[DFT-r2SCAN] orthorhombic Co₃Cu₂ in Immm, (0 0 1)-oriented surface, 6.3 Å thin film: vacuum work function = 4.53 eV
[PET-OMat-S (machine-learned potential)] monoclinic Ti₂SiO₆ in C2: maximum phonon frequency at Γ (simulation cell) = 1037 cm⁻¹, ΔE_mix vs. P3121 SiO₂ and P3121 TiO₂ = 2.820 meV atom⁻¹
[WC] tetragonal BaCaH₄Ge₂O₈ in I-4 (remark: doubtful: it includes the strain energy of another functional's geometry): ΔE_mix vs. I-42d BaH₂GeO₄ and I-42d CaH₂GeO₄ = 25.40 meV atom⁻¹
[DFT-PBE] Fe₃Ga, (110) film, thickness ≈ 8 Å, Ru substituted for the outermost Fe: vacuum work function = 4.67 eV
[DFT-r2SCAN] MnP-type palladium monogermanide in Pnma (remark: doubtful: it includes the strain energy of another functional's geometry): E_form = -0.43 eV/atom
[DFT-PBE] monoclinic Mn₅O₈ in C2/m: a-axis length = 9.836 Å, b-axis length = 5.731 Å, c lattice constant = 4.920 Å; vs expt.: a = 10.372, b = 5.733, c = 4.86 Å (298 K, neutron powder diffraction, on the paper's own axes)
[DFT-r2SCAN] tetragonal W₃MoO₁₂ in P4mm, neutral tungsten vacancy defect (site 3 of 3), 32-atom host supercell: calculated energy separation between the highest filled and lowest empty states = 0.000 eV
[DFT-r2SCAN] rock-salt SrS in Fm-3m: directionally averaged hole effective mass (harmonic mean) = 0.558 m_e
[DFT-PBEsol] Sr2AsF in P4/mmm, neutral As vacancy, under -3% of biaxial strain in the (001) plane (on the ordered crystal's own axes), 32-atom cell: average outward movement of the atoms coordinating the defect site = 0.070 Å, maximum change in position of a host atom = 0.071 Å
[DFT-PBE] CrB-type vanadium monoboride, (0 0 1)-oriented surface, 8.9 Å thin film: D(E) averaged from about 0.2 eV below to about 0.2 eV above E_F = 0.467 states/eV per atom
[revPBE] tetragonal PtCoCu₆ in P4/mmm (remark: doubtful): D(E) averaged from about 0.4 eV below to about 0.4 eV above E_F = 0.720 states/eV per atom, spin polarization near the Fermi level = -55.41 %
[DFT (LDA)] rhombohedral SnGe₅Si₂ in R3m, neutral germanium vacancy defect (site 4 of 5), 32 atoms per supercell, pure elements as reference (remark: doubtful: it includes the strain energy of another functional's geometry): ΔE_f = 3.18 eV